We ran r2SCAN on trigonal La₂WO₆(101̄0) surface in P31c and found that its surface energy γ is 0.85 J/m². When Ge2As3P in Pmm2 (temperature: 900, bands: hse06, carriers: holes, doping: 19) is calculated with strained cells' levels (r2SCAN, without spin-orbit coupling), the hole deformation potential is 1.4 eV. In experiments on InSb (F-43m), the density is 5.789 g/cm³ (cubic, single crystal, 298 K) and the cohesive energy is 2.81 eV per atom (with the zero-point energy taken out). When zinc-blende InSb in F-43m is calculated with r2SCAN, the D_calc is 5.58 g/cm3, the energy relative to the most stable decomposition products is -233 meV/atom and the cohesive energy Ec is 2.72 eV per atom. We ran G0W0 from HSE06 with spin-orbit coupling on TlNbI3Br3 in R3 (start: HSE06) and found that its computed bandgap is 1.71 eV. We ran r2SCAN+U on tetragonal TaVO₄ in I4₁md and found that its bulk modulus B is 231 GPa. When orthorhombic Ti₃Re₆Al in Amm2 is calculated with PBEsol, the bulk modulus B is 261 GPa. We ran r2SCAN+U on monoclinic Fe₃Ge₂O₈ in P2₁/c and found that its D_calc is 5.03 g/cm3 and its energy relative to the most stable decomposition products is 14 meV/atom. We ran HSE06 on triclinic LuMo₅ReSe₂S₆ in P1 and found that its computed bandgap is 1.62 eV. We ran r2SCAN on cubic Li₂AuSn in F4̄3m and found that its reflectance contrast between polarisations at 633 nm is 0 points. When rhombohedral Mo₃Re₂C₄ in R3m is calculated with r2SCAN, the D_calc is 12.14 g/cm3, the energy relative to the most stable decomposition products is 58 meV/atom, the cohesive energy Ec is 7.01 eV per atom and the N(EF) is 0.37 per eV per atom. We ran r2SCAN on orthorhombic Ba₂MoO₅ in Pna2₁ and found that its atomic volume is 15.5 Å³/atom. When tetragonal BeAl₂C₂ in P4̄m2 (carriers: electrons) is calculated with a thermal average over PBEsol's bands (fitted to HSE06's), the electron conductivity effective mass (HSE06) is 0.350 mₑ. When Dy4Mg2ZrGeO12 in P-1 is calculated with r2SCAN+rVV10, the bulk modulus B is 177 GPa. When tetragonal CaAg₄Al₈Si(2 1 0) surface in P4mm is calculated with r2SCAN, the surface energy γ is 1.16 J/m². When trigonal Cu₃CoRh₂O₆ in P3̄m1 is calculated with r2SCAN+U, the D_calc is 6.88 g/cm3 and the energy relative to the most stable decomposition products is 29 meV/atom. When cubic Zr₆PtPb in Pm3̄ is calculated with r2SCAN, the ρ(300 K) for 8 nm × 8 nm wire from r2SCAN is 98.7 μΩ-cm.